DFT results

- Au$_6$In$_5$ in C2/m, -4.5% uniaxial deformation along [100]: DFT (r2SCAN) D(E) averaged from about 0.4 eV below to about 0.4 eV above E$_F$ 0.321 states/eV per atom, E$_{strained}$ − E$_{unstrained}$ 8.707 meV atom⁻¹, uniaxial tensile stress (negative in compression) -2.864 GPa
- Fe7Sn7F34 in C2/m: MACE-MPA-0 (machine-learned potential) (remark: not the ground state) compression modulus 48 GPa
- SrY3Mg4 in P4/mmm: DFT (r2SCAN) D(E) averaged from about 0.2 eV below to about 0.2 eV above E$_F$ 1.065 states/eV per atom, Hill shear modulus 21.24 GPa, VRH-averaged elastic modulus E 53.38 GPa, C11 81.15 GPa, C12 0.14 GPa, C13 29.46 GPa
- Sr$_2$CuPBi in P2$_1$/m: MACE-MPA-0 (machine-learned potential) (remark: without LO-TO splitting) highest phonon wavenumber at q = 0 (without LO–TO splitting) 336 cm⁻¹
- Bi$_2$SbSe$_4$ in Imma: DFT-PBEsol average volume per atom 28.8 Å3/atom
- CdGa4Se7 in C2/c: GW (G0W0 from r2SCAN) calculated smallest valence-to-conduction band gap at the same k-point 1.029 eV
- RhPtAgAl in F$\bar{4}$3m, at 5 GPa: hybrid DFT (HSE06) calculated band-gap energy 0.00 eV
- HfPtSe$_4$ in P1: HSE06+D3(BJ) calculated smallest valence-to-conduction band gap at the same k-point 1.142 eV
- Ca3ScAu4 in P4/mmm: PET-MAD-S 1.6 (machine-learned potential) formation enthalpy -0.82 eV atom⁻¹
- Ti$_3$TaCo$_4$ in R$\bar{3}$m: PET-OMat-S (machine-learned potential) (remark: without LO-TO splitting) highest phonon wavenumber at q = 0 (without LO–TO splitting) 282 cm⁻¹
- Cs$_6$OSe$_2$ in P$\bar{3}$m1, at the lattice parameters of Rb$_6$OSe$_2$: DFT-PBEsol calculated smallest valence-to-conduction band gap at the same k-point 2.498 eV
- Zr$_2$TiTe$_6$ in C2/m: rev-vdW-DF2 D(E) averaged from about 0.2 eV below to about 0.2 eV above E$_F$ 0.368 states/eV per atom
- V$_2$WSi$_6$ in C222, -1% uniaxial deformation along [001]: DFT-PBEsol D(E) averaged from about 0.2 eV below to about 0.2 eV above E$_F$ 0.438 states/eV per atom, E$_{strained}$ − E$_{unstrained}$ 1.531 meV atom⁻¹, uniaxial tensile stress (negative in compression) -4.337 GPa
- SiC in P3m1, under biaxial strain of -1% in the (11$\bar{2}$0) plane: DFT-PBEsol average volume per atom 10.2 Å3/atom [experimental value: unstrained SiC (R3m): volume = 10.33 Å³/atom (diffraction)]
- Ti$_5$WCo$_4$ in P4/mmm, at 10 GPa: r2SCAN-L D(E) averaged from about 0.2 eV below to about 0.2 eV above E$_F$ 1.002 states/eV per atom
- ZrCo3Al2 in P4/mmm: MACE-MPA-0 (machine-learned potential) (remark: without LO-TO splitting) highest phonon wavenumber at q = 0 (without LO–TO splitting) 337 cm⁻¹
- AgHgSI in Pmma, biaxially strained by +2.4% in the (001) plane, cell otherwise fixed: WC electron effective mass m* 0.24 m_0
- CdHgSe$_2$ in P4/mmm, at 1.5 GPa: hybrid DFT (HSE06) D(E) averaged from about 0.4 eV below to about 0.4 eV above E$_F$ 0.266 states/eV per atom
- Ba$_2$NbMoO$_6$ in Fm$\bar{3}$m, at 20 GPa: WC (remark: not the ground state) magnetization M 0.00 μB/atom
- Co$_2$MnPd in P4/nmm: DFT (r2SCAN) (remark: doubtful) formation enthalpy -0.10 eV atom⁻¹
- C$_7$H$_{10}$NO$_5$P in P$\bar{1}$: r2SCAN+D3(BJ)-ATM average volume per atom 9.0 Å3/atom [experimental value: volume = 9.23 Å³/atom (100 K, diffraction)]
- Sr$_2$CoO$_3$H in Immm: DFT-PBEsol lowest optical-branch frequency at the BZ center (negative for an imaginary mode) 128.3 cm⁻¹
- TaW$_3$Se$_8$ in P$\bar{6}$m2, under biaxial strain of -0.8% in the (0001) plane: DFT (r2SCAN) D(E) averaged from about 0.4 eV below to about 0.4 eV above E$_F$ 0.215 states/eV per atom
- La$_2$GaTe in Cmcm: PET-MAD-S 1.6 (machine-learned potential) Hill shear modulus 21.58 GPa, VRH-averaged elastic modulus E 56.60 GPa, Voigt-Reuss-Hill Poisson ratio ν$_{VRH}$ 0.311, longitudinal wave velocity of the polycrystalline aggregate 3.536 km s⁻¹, polycrystalline transverse sound velocity 1.850 km s⁻¹, Debye temperature from elastic wave velocities 195.5 K
- Nb$_4$Mo$_8$IrRh$_3$ in Cm, under biaxial strain of +1.5% in the (001) plane: r2SCAN+SOC D(E) averaged from about 0.4 eV below to about 0.4 eV above E$_F$ 1.036 states/eV per atom
- C$_4$N$_5$Se$_3$ in P$\bar{1}$, under biaxial strain of +2% in the (001) plane: rVV10 (remark: doubtful: the average over energy may be far from the value at the Fermi level itself, and can even change the other way) D(E) averaged from about 0.4 eV below to about 0.4 eV above E$_F$ 0.197 states/eV per atom
- alpha-NbO$_2$: DFT (LDA) calculated smallest valence-to-conduction band gap at the same k-point 0.466 eV
- Au5Sn in C2/m: DFT (LDA) (remark: doubtful: it includes the strain energy of another functional's geometry) formation enthalpy -0.03 eV atom⁻¹ [experimental value: Au5Sn (ζ′, hcp, R32): formation enthalpy = -0.0601 eV/atom]
- RhAgNiAl5 in P3m1, at 6 GPa: HSE12s D(E) averaged from about 0.2 eV below to about 0.2 eV above E$_F$ 0.183 states/eV per atom
- Fe$_2$Co$_3$Zn in P$\bar{3}$m1: DFT (r2SCAN) calculated band-gap energy 0.00 eV
- Hf$_4$Mo$_3$ in C2/m: PET-OMat-S (machine-learned potential) formation enthalpy -0.03 eV atom⁻¹
- Ag$_3$AsS$_4$ in Pmn2$_1$, applied [100]–[010] shear of +6.75%: DFT (r2SCAN) hole eff. mass (directional harmonic avg.) 1.125 m_0, E$_{strained}$ − E$_{unstrained}$ 3.700 meV atom⁻¹, shear stress 0.777 GPa